Computed values

| Crystal | Symmetry | System | Theory | Remark | Result | experiment |
|---|---|---|---|---|---|---|
| monoclinic HfZr<sub>2</sub>TiO<sub>8</sub> | No. 12 | - | SevenNet-l3i5 (machine-learned potential) | - | mean atomic volume 13 Å³/atom | - |
| α-lithium aluminium oxide | - | uniaxial strain ∥ [0001]: -0.5% | GGA-PBEsol | - | a 2.804 Å; unit-cell parameter c 14.12 Å; D<sub>calc</sub> 3.416 g/cm^3; average nearest-neighbour interatomic distance 1.960 Å; minimum distance from O to its nearest neighbors 1.914 Å; maximum distance from O to its first-shell neighbors 2.096 Å | unstrained LiAlO2 (α, NaHF2 type, R-3m): a = 2.801, c = 14.214 Å; unstrained LiAlO2 (α, R-3m): density 3.41 g/cm³ |
| orthorhombic La<sub>2</sub>YAl<sub>3</sub>O<sub>9</sub> | No. 65 | at a pressure of 12 GPa | GGA-PBEsol | - | maximum distance from Y to its first-shell neighbors 2.602 Å; ΔV/V -4.980 % | - |
| orthorhombic EuMgSi | No. 62 | - | PBE+U | - | net spin moment 0.0 μB per atom | saturation moment per atom 2.3 μB (powder, 3 K, vibrating sample magnetometry) |
| tetragonal NaAgO | No. 139 | - | PBE+D4 | - | m<sub>e</sub>* 0.54 mₑ | - |
| spinel cobalt rhodium oxide | - | at a pressure of 2 GPa | PW91 | - | maximum spin magnetic moment on a single atom 2.431 μB | CoRh2O4 (cubic spinel, Fd-3m) at ambient pressure: ordered moment 3.11 μB (for Co, 4 K, neutron powder diffraction) |
| Sc3InN4 | Pm-3m | - | LDA | - | incompressibility 218 GPa | - |
| orthorhombic CuBiO<sub>2</sub> | No. 62 | - | GGA-PBEsol | - | hole conductivity effective mass (directional harmonic mean) 2.224 mₑ | - |
| tetragonal W<sub>3</sub>MoGe<sub>3</sub>Si<sub>5</sub> | No. 99 | (001) plane strained biaxially by -1.2% | WC | - | DOS within ~0.4 eV of E<sub>F</sub> 0.177 states/eV per atom | - |
| BaAl2ZrO6 | P4/mmm | - | BLYP | - | hole conductivity effective mass (directional harmonic mean) 2.208 mₑ | - |
| rhombohedral AlBSb<sub>2</sub> | No. 160 | - | PBE+D4 | doubtful | DOS within ~0.2 eV of E<sub>F</sub> 0.047 states/eV per atom | - |
| cubic Si<sub>3</sub>Ge<sub>5</sub> | No. 215 | - | r²SCAN | - | computed band gap E<sub>g</sub> 0.7 eV | - |
| monoclinic Au<sub>3</sub>In<sub>2</sub>Ag | No. 12 | - | PET-OMat-S (machine-learned potential) | without LO-TO splitting | highest phonon wavenumber at q = 0 (without LO–TO splitting) 144 1/cm | - |
| tetragonal SrAl<sub>2</sub>TiO<sub>6</sub> | No. 121 | - | HSE06 | - | computed minimum vertical band gap 3.080 eV | - |
| tetragonal TaVS<sub>5</sub> | No. 107 | at a pressure of 6 GPa | GGA-PBEsol | - | DOS within ~0.2 eV of E<sub>F</sub> 0.501 states/eV per atom | - |
| rhombohedral InAu<sub>2</sub>PbSn<sub>2</sub> | No. 160 | - | MACE-MPA-0 (machine-learned potential) | - | mean atomic volume 27 Å³/atom | - |
| TiHfCN | P4/mmm | +2% biaxial strain in the (001) plane | PET-OMat-S (machine-learned potential) | - | E<sub>strain</sub> 14.08 meV/atom; average of the two in-plane principal stresses (tension taken as positive) 9.693 GPa | - |
| tetragonal BaBiO<sub>2</sub>Br | No. 107 | +2% uniaxial deformation along [110], cell otherwise fixed | GGA-PBEsol | - | E<sub>strain</sub> 2.732 meV/atom; uniaxial stress (tension positive) 2.126 GPa | - |
| Sn3SSe5 | R3 | +1.5% biaxial strain in the (0001) plane, other dimensions held | PBE+D3 | - | E<sub>strain</sub> 4.616 meV/atom; average of the two in-plane principal stresses (tension taken as positive) 1.748 GPa | - |
| trigonal GaAl<sub>2</sub>N<sub>3</sub> | No. 156 | (0001) plane strained biaxially by +0.5% | GGA-PBEsol | - | hole conductivity effective mass (directional harmonic mean) 0.727 mₑ; E<sub>strain</sub> 0.685 meV/atom; average of the two in-plane principal stresses (tension taken as positive) 2.195 GPa | - |
| Bi4S3Te3 | - | sheet | r²SCAN | - | E<sub>vac</sub> − E<sub>VBM</sub> 5.7 eV | - |
| trigonal AgSbSeTe | No. 156 | (0001) plane strained biaxially by +1% | GGA-PBE | - | E<sub>strain</sub> 1.212 meV/atom; average of the two in-plane principal stresses (tension taken as positive) 0.725 GPa | - |
| cubic nickel (Ni) | No. 225 | - | GGA-PBE | - | incompressibility 200 GPa | bulk modulus 180 GPa (fcc, approximate value) |
| hexagonal Ru<sub>9</sub>Pt | No. 187 | (10-10) plane strained biaxially by -0.5% | r²SCAN | - | unit-cell parameter c 21.39 Å; D<sub>calc</sub> 13.49 g/cm^3; average nearest-neighbour interatomic distance 2.618 Å; minimum distance from Ru to its nearest neighbors 2.584 Å; maximum distance from Ru to its first-shell neighbors 2.763 Å; strain component in the direction normal to (10-10) 0.347 % | - |
| rhombohedral GeSi<sub>5</sub>C<sub>2</sub> | No. 160 | (0001) plane strained biaxially by +1% | GGA-PBEsol | - | DOS within ~0.2 eV of E<sub>F</sub> 0.230 states/eV per atom; average of the two in-plane principal stresses (tension taken as positive) 0.287 GPa | - |
| Pt4GeSi3 | Pm | -0.8% uniaxial strain along [010] | GGA-PBE | - | a 5.730 Å; unit-cell parameter b 3.619 Å; unit-cell parameter c 6.067 Å; D<sub>calc</sub> 12.37 g/cm^3; average nearest-neighbour interatomic distance 2.448 Å; minimum distance from Pt to its nearest neighbors 2.422 Å | - |
| tetragonal Ba<sub>2</sub>ZrNbO<sub>6</sub> | No. 123 | (100) plane strained biaxially by -1.6% | PET-OMAD-S (machine-learned potential) | - | mean atomic volume 14 Å³/atom | - |
| hexagonal BeAl | No. 187 | at a pressure of 8 GPa | SevenNet-0 (machine-learned potential) | - | mean atomic volume 12 Å³/atom | - |
| hexagonal SrFe<sub>2</sub>Sn<sub>9</sub> | No. 191 | - | GGA-PBE | - | formation energy 0.0 eV atom⁻¹ | - |
| CaGa5 | F-43m | at 0.5 GPa | LDA | - | computed band gap E<sub>g</sub> 0.0 eV | - |
| ZrWN | P4/nmm | - | r²SCAN | - | DOS within ~0.2 eV of E<sub>F</sub> 0.893 states/eV per atom | - |
| hexagonal Y<sub>5</sub>Pb<sub>3</sub> | No. 193 | (10-10) in-plane biaxial strain of +3%, no out-of-plane cell relaxation | optB86b-vdW | - | DOS within ~0.4 eV of E<sub>F</sub> 0.716 states/eV per atom | - |